Calculated properties

monoclinic Mo2N3 (molybdenum nitride) (C2/m, #12); DFT (r2SCAN); cell volume per atom: 10.0 Å³/atom
type-B CoSi2/Si interface at a doping concentration of 2.5 × 10²⁰ cm⁻³; PBE; W_sep: 2.79 J m-2; Fermi-level depth (in the slab's own bands): 0.00 eV; log₁₀ of the contact resistivity for p-type doping: -8.89 Ω cm²
trigonal KBaSrIr intermetallic (P3m1, #156); DFT (r2SCAN); formation energy per atom: -0.07 eV/atom
NbN/7 ML AlN/GaN at −2.4% strain with In in channel plane 2; LDA (remark: planes in order from the GaN); two-dimensional carrier density n2D: 15.9 10¹²/cm²; average ΦB: 1.95 eV; minimum buckling height of the nitride planes: 0.59 Å; 2DEG depth: 3.49 Å; sub-band separation: 1.09 eV
hexagonal ScRu2 intermetallic (P63/mmc, #194); DFT (r2SCAN); formation energy per atom: -0.40 eV/atom
rhombohedral KSbO3 (R-3, #148); DFT (r2SCAN); formation energy per atom: -1.78 eV/atom
cubic NaAg3S2 (sodium silver sulfide) (Fd-3m, #227); DFT (r2SCAN); cell volume per atom: 19.9 Å³/atom; vs experiment: volume 19.66 Å³/atom (diffraction)
tetragonal NaAlSe2 (sodium aluminum selenide) (I4/mcm, #140); DFT (r2SCAN); cell volume per atom: 23.1 Å³/atom; vs experiment: NaAlSe2 (C2/c): volume 24.88 Å³/atom (diffraction)